r2SCAN+D3(BJ) predicts that CS2 in Cmce (remark: without LO-TO splitting) has a highest-frequency Γ mode without LO–TO splitting of 1576 1/cm. Measurements on it find a highest zone-centre phonon of 1530 cm⁻¹ (ATR infrared).
SevenNet-0 (machine-learned potential) predicts that tetragonal Mn3Pt12Cu in P4/mmm, No. 123 (remark: without LO-TO splitting) has a highest-frequency Γ mode without LO–TO splitting of 182 1/cm.
SevenNet-l3i5 (machine-learned potential) gives tetragonal HfZrNbSb in I4/mmm, No. 139 (remark: without LO-TO splitting) a highest-frequency Γ mode without LO–TO splitting of 153 1/cm.
MACE-MPA-0 (machine-learned potential) predicts that orthorhombic MnFe4Pt3 in Pmm2, No. 25 (remark: not the ground state; without LO-TO splitting) has a highest-frequency Γ mode without LO–TO splitting of 237 1/cm.
CHGNet 0.3.0 (machine-learned potential) gives orthorhombic Ta2MoO8 in Cmm2, No. 35 (remark: without LO-TO splitting) a highest-frequency Γ mode without LO–TO splitting of 860 1/cm.
MACE-MPA-0 (machine-learned potential) gives trigonal AuSnBi in P3m1, No. 156 (remark: without LO-TO splitting) a highest-frequency Γ mode without LO–TO splitting of 121 1/cm.
MACE-MPA-0 (machine-learned potential) gives monoclinic Co3NiAl2 in Cm, No. 8 (remark: without LO-TO splitting) a highest-frequency Γ mode without LO–TO splitting of 335 1/cm.
GGA-PBEsol gives tetragonal SrSnSe2 in P4/mmm, No. 123 (remark: without LO-TO splitting) a highest-frequency Γ mode without LO–TO splitting of 172 1/cm.
MACE-MPA-0 (machine-learned potential) predicts that orthorhombic RhCu2Al4 in Cmmm, No. 65 (remark: without LO-TO splitting) has a highest-frequency Γ mode without LO–TO splitting of 346 1/cm.
PET-OMat-S (machine-learned potential) gives monoclinic Ni3Au3Sn2 in Pm, No. 6 (remark: without LO-TO splitting) a highest-frequency Γ mode without LO–TO splitting of 209 1/cm.
PET-MAD-S 1.6 (machine-learned potential) gives orthorhombic CaYAg2Ga4 in Amm2, No. 38 (remark: without LO-TO splitting) a highest-frequency Γ mode without LO–TO splitting of 222 1/cm.
PET-OMat-S (machine-learned potential) gives cubic PuRu2 in Fd-3m, No. 227 (remark: without LO-TO splitting) a highest-frequency Γ mode without LO–TO splitting of 258 1/cm.
PET-OMat-S (machine-learned potential) predicts that tetragonal InAl2BSb4 in P-4m2, No. 115 (remark: without LO-TO splitting) has a highest-frequency Γ mode without LO–TO splitting of 465 1/cm.
PET-OMat-S (machine-learned potential) gives orthorhombic Hf6CrOsRu4 in Immm, No. 71 (remark: without LO-TO splitting) a highest-frequency Γ mode without LO–TO splitting of 213 1/cm.
PET-OMat-S (machine-learned potential) gives tetragonal Mn4CoAl5 in P4/mmm, No. 123 (remark: without LO-TO splitting) a highest-frequency Γ mode without LO–TO splitting of 365 1/cm.
MACE-MPA-0 (machine-learned potential) gives hexagonal Ti6CoNi in P-6m2, No. 187 (remark: without LO-TO splitting) a highest-frequency Γ mode without LO–TO splitting of 229 1/cm.
GGA-PBEsol gives cubic Ba2YNbO6 in Fm-3m, No. 225 (+0.8% equibiaxial strain in (001)) (remark: without LO-TO splitting) a highest-frequency Γ mode without LO–TO splitting of 794 1/cm. As measured, unstrained Ba2YNbO6 (Fm-3m) has a highest zone-centre phonon of 806 cm⁻¹ (powder, Raman).
r²SCAN gives rhombohedral Ba2LaBiO6 in R-3, No. 148 (remark: without LO-TO splitting) a highest-frequency Γ mode without LO–TO splitting of 647 1/cm.
PET-OMat-S (machine-learned potential) gives cubic TaPd12 in Im-3, No. 204 (remark: without LO-TO splitting) a highest-frequency Γ mode without LO–TO splitting of 210 1/cm.
SevenNet-0 (machine-learned potential) predicts that Al5GaPN2Sb3 in Cm (remark: without LO-TO splitting) has a highest-frequency Γ mode without LO–TO splitting of 593 1/cm.
SevenNet-l3i5 (machine-learned potential) gives CoBi2O6 in P-31m (remark: without LO-TO splitting) a highest-frequency Γ mode without LO–TO splitting of 490 1/cm.
rVV10 gives triclinic C22H12N2O2S in P-1, No. 2 (at p = 4 GPa) (remark: without LO-TO splitting) a highest-frequency Γ mode without LO–TO splitting of 3221 1/cm.
GGA-PBEsol predicts that Li2ScRuO6 in Fm-3m (remark: without LO-TO splitting) has a highest-frequency Γ mode without LO–TO splitting of 875 1/cm.
MACE-MPA-0 (machine-learned potential) gives tetragonal TiAg2Al5 in I4/mmm, No. 139 (remark: without LO-TO splitting) a highest-frequency Γ mode without LO–TO splitting of 299 1/cm.
GGA-PBEsol gives rhombohedral Hf2Ti2NbN5 in R-3m, No. 166 (remark: without LO-TO splitting) a highest-frequency Γ mode without LO–TO splitting of 577 1/cm.
GGA-PBEsol predicts that rhombohedral BeZn3Te3S in R3m, No. 160 (remark: without LO-TO splitting) has a highest-frequency Γ mode without LO–TO splitting of 443 1/cm.
MACE-MPA-0 (machine-learned potential) predicts that tetragonal CaPdPtGe2 in I-4m2, No. 119 (remark: without LO-TO splitting) has a highest-frequency Γ mode without LO–TO splitting of 192 1/cm.
r²SCAN gives hexagonal CsBaAs in P-62m, No. 189 (remark: without LO-TO splitting) a highest-frequency Γ mode without LO–TO splitting of 149 1/cm.
SevenNet-l3i5 (machine-learned potential) gives MgIn7 in Fm-3m (remark: without LO-TO splitting) a highest-frequency Γ mode without LO–TO splitting of 92 1/cm.
EAM (force field) gives W2CoPt9 in P4/mmm (remark: without LO-TO splitting) a highest-frequency Γ mode without LO–TO splitting of 190 1/cm.
PET-OMat-S (machine-learned potential) gives tetragonal ScRhGeAl4 in P4/mmm, No. 123 (remark: without LO-TO splitting) a highest-frequency Γ mode without LO–TO splitting of 352 1/cm.
GGA-PBEsol gives beta′-AgZn in Pm-3m (remark: without LO-TO splitting) a highest-frequency Γ mode without LO–TO splitting of 163 1/cm.